DFT results

Pb3SnTe4 [Cmmm, No. 65] | GFN1-xTB (tight binding) | mean atomic volume: 29 Å³ per atom
SrBeAsH [P3m1] | GGA-PBEsol | mean atomic volume: 16 Å³ per atom
Mg4PtAgGe2 [P-6m2, No. 187] | PET-OMat-S (machine-learned potential) | mean atomic volume: 19 Å³ per atom
ε-molybdenum trioxide, +1.5% isotropic strain within the (001) plane | rVV10 | mean atomic volume: 13 Å³ per atom [observed: unstrained MoO3 (Pnma): volume 12.69 Å³/atom (diffraction)]
ScCoRhSi2 [I-4m2, No. 119] | SevenNet-l3i5 (machine-learned potential) | mean atomic volume: 15 Å³ per atom
TaWAu8 [Cmmm] | GGA-PBEsol | mean atomic volume: 17 Å³ per atom
ScRhPtSn [I-4m2] | PET-MAD-S 1.6 (machine-learned potential) | mean atomic volume: 17 Å³ per atom
Be2CdZnSe4 [R3m, No. 160] | PET-MAD-S 1.6 (machine-learned potential) | mean atomic volume: 21 Å³ per atom
PbZn3TeS3 [Pm, No. 6] | DFT-LDA | mean atomic volume: 23 Å³ per atom
B2 TiAl [Pm-3m] | optB86b-vdW | mean atomic volume: 16 Å³ per atom
HgInSe [P-6m2, No. 187] | r2SCAN meta-GGA | mean atomic volume: 33 Å³ per atom
carbon dioxide (CO2) [R-3c, No. 167], external pressure of 2 GPa | HSE06+D3(BJ) | mean atomic volume: 13 Å³ per atom [observed: CO2 (Pa-3) at ambient pressure: volume 14.82 Å³/atom (150 K, diffraction)]
Li2Mg2InGaO6 [C2, No. 5] | HSE06 hybrid DFT | mean atomic volume: 9 Å³ per atom
AuIn2 [Fm-3m], +0.8% uniaxial strain along [111] | PBEsol+SOC | mean atomic volume: 23 Å³ per atom [observed: unstrained AuIn2 (Fm-3m): volume 22.91 Å³/atom (diffraction)]
MgGeN2 [R-3m], -3% biaxial strain in the (10-10) plane | GGA-PBEsol | mean atomic volume: 9 Å³ per atom
niobium disilicide (NbSi2) [Cmcm, No. 63], +2.4% isotropic strain within the (001) plane | rVV10 | mean atomic volume: 16 Å³ per atom [observed: unstrained NbSi2 (P6222): volume 14.60 Å³/atom (diffraction)]
AuPt [P-6m2, No. 187] | GGA-PBEsol | mean atomic volume: 20 Å³ per atom
Rh2Zn4GeSi [P-6m2, No. 187] | SOGGA | mean atomic volume: 14 Å³ per atom
YRuCoB2 [I-4m2, No. 119] | HSE06 hybrid DFT | mean atomic volume: 13 Å³ per atom
Sr2Au4ZnAgAl4 [C2/m, No. 12], external pressure of 1 GPa | GGA-PBEsol | mean atomic volume: 20 Å³ per atom
Sc3AlC [P63/mmc, No. 194] | r2SCAN meta-GGA | mean atomic volume: 19 Å³ per atom
YMn2Cu [R3m, No. 160] | BEEF-vdW | mean atomic volume: 17 Å³ per atom
BaPtZn [P63/mmc, No. 194], +2% [11-20] uniaxial strain | GGA-PBEsol | mean atomic volume: 25 Å³ per atom
Mg4Cd2TeSe5 [P1, No. 1], -2% [001] uniaxial strain | r2SCAN meta-GGA | mean atomic volume: 28 Å³ per atom